First-principles data

formula & symmetry & case & theory & remark & result & measured \\
\hline
ScAsSe & P4/nmm & - & r²SCAN & - & density ρ 5.62 g cm⁻³; decomposition energy ΔE_d (compound minus competing phases) 64 meV atom⁻¹; cohesive energy 4.53 eV per atom; N(E_F) 0.14 per eV per atom & - \\
tetragonal CdAs₂ & I4₁22 & - & r²SCAN+rVV10 & - & cell volume per atom 24.9 Å3/atom & - \\
hexagonal ScVAl₂B₈ & P6mm & - & r²SCAN & - & calculated band-gap energy 0.00 eV & - \\
monoclinic Rb₂PbGe & C2 & - & r²SCAN+rVV10 & - & B_0 13 GPa & - \\
orthorhombic KCuO₂(010) & Pmmm & - & r²SCAN+U & - & IP 3.16 eV & - \\
trigonal CaSc₄Se₄I₂ & P3̄m1 & - & r²SCAN+rVV10 & - & E_f -1.80 eV per atom & - \\
hexagonal BaPt₃Zn₂ & P6/mmm & - & r²SCAN, harmonic & - & r2SCAN frequency of the lowest optical mode at Γ (negative values denote imaginary frequencies) 56 cm-1; r2SCAN maximum zone-center phonon frequency without the nonanalytic correction 236 cm-1; lowest r2SCAN phonon frequency at zone-boundary points q = G/2 (negative if imaginary) 48 cm-1; largest-magnitude imaginary frequency in the r2SCAN phonon spectrum (shown as negative, 0 if none) 0 cm-1; phonon cutoff frequency from r2SCAN 249 cm-1; ⟨ω_ph⟩ (r2SCAN) 122 cm-1 & - \\
monazite-type BiAsO₄ & - & - & DD-r²SCANH with spin-orbit coupling & - & E_g^dir − E_g (DD-r2SCANH) 0.09 eV & - \\
triclinic AgMgF₅(110) & P1̄ & - & r²SCAN & - & surface energy γ 0.33 J/m^2 & - \\
orthorhombic Tb₂ReC₂ & Pnma & - & r²SCAN & - & cell volume per atom 16.7 Å3/atom & - \\
tetragonal UNi₂Si₂ & I4/mmm & - & r²SCAN, for the best-conducting or the mean polarisation & above a zero of ε1 at 0.63 eV that is too damped to count & lowest plasmon resonance energy (max-conductivity or avg. polarization) 17.44 eV & - \\
orthorhombic SrHgSiS₄ & Pnn2 & - & r²SCAN+rVV10 & - & ε_s 14.4 & - \\
orthorhombic RbBa₂GaSe₄ & Pnma & - & r²SCAN & - & E_f -1.72 eV per atom & - \\
ZnGeN2 & Pmc21 & temperature: 300, grain: 20 & GGA-PBEsol & - & c-axis lattice thermal conductivity at 300 K (BTE, PBEsol) 74.22 W m⁻¹ K⁻¹ & - \\
W3SbO12(NO2) & R-3m & - & r²SCAN+U & - & shear modulus 99 GPa; modulus of elasticity 239 GPa & - \\
monoclinic La₂TaVO₈ & Cm & - & DD-r²SCANH with spin-orbit coupling & - & calculated band-gap energy 3.54 eV & - \\
cubic TiVRe₂ & Fm3̄m & - & GGA-PBEsol & - & magnetization M 0.00 μ_B/atom & - \\
orthorhombic SrLaYSe₄ & I2₁2₁2₁ & - & HSE & - & E_f -2.20 eV per atom & - \\
BaIrO3 & C2/c & - & r²SCAN & - & density ρ 9.15 g cm⁻³; decomposition energy ΔE_d (compound minus competing phases) 36 meV atom⁻¹; cohesive energy 5.33 eV per atom; N(E_F) 0.40 per eV per atom & density 9.17 g/cm³ (6H, crystallographic density) \\
rhombohedral ScH₃ & R3̄c & - & r²SCAN & - & magnetization M 0.00 μ_B/atom & - \\
monoclinic ZrO₂(111̄) & - & - & r²SCAN+rVV10 & - & IP 6.86 eV & - \\
Sr2CdH4F2 & I4/mmm & - & r²SCAN & - & conduction-band density of states effective mass 1.16 m_e; hole density-of-states effective mass 3.53 m_e; minimum energy separation to the next conduction band for states near the CBM 1.36 eV; lightest principal electron mass 0.42 m_e; m*_e along the heaviest axis 0.54 m_e; abs(E_c↑ − E_c↓) 0.00 eV & - \\
trigonal BiSbAs & P3̄m1 & - & r²SCAN+rVV10 & - & density ρ 7.70 g cm⁻³; decomposition energy ΔE_d (compound minus competing phases) 41 meV atom⁻¹; cohesive energy 2.79 eV per atom; N(E_F) 0.087 per eV per atom & - \\
rhombohedral Li₂In₃Ge₃ & R3̄m & - & r²SCAN & - & E_f -0.20 eV per atom & - \\
orthorhombic VF₄ & Pmna & - & r²SCAN+U+rVV10 & - & B_0 30 GPa & - \\
CsCu2Br3 & Cmcm & - & HSE & - & calculated direct gap E_g^dir 3.09 eV & optical gap 3.89 eV (powder, photoluminescence excitation peak at room temperature) \\
tetragonal HgGa₂SiSb₄(110) & I4̄2m & - & r²SCAN & - & surface energy γ 0.50 J/m^2 & - \\
rhombohedral Li₅Sc₂Ti₆C₃ & R3̄m & - & r²SCAN & - & E_f -0.38 eV per atom & - \\
Cu3InS4 & I-42m & - & r²SCAN+rVV10 & - & polarised reflectance contrast ΔR at 555 nm 2 points & - \\
tetragonal Cu₂ZnBr₄ & I4̄2m & - & r²SCAN+rVV10 & - & shear modulus 11 GPa; modulus of elasticity 30 GPa & - \\
La3Cu2O4Se2 & I4/mmm & - & r²SCAN & - & E_f -2.50 eV per atom & - \\
trigonal HgBS & P3̄m1 & - & r²SCAN+rVV10 & - & shear modulus 27 GPa; modulus of elasticity 69 GPa & - \\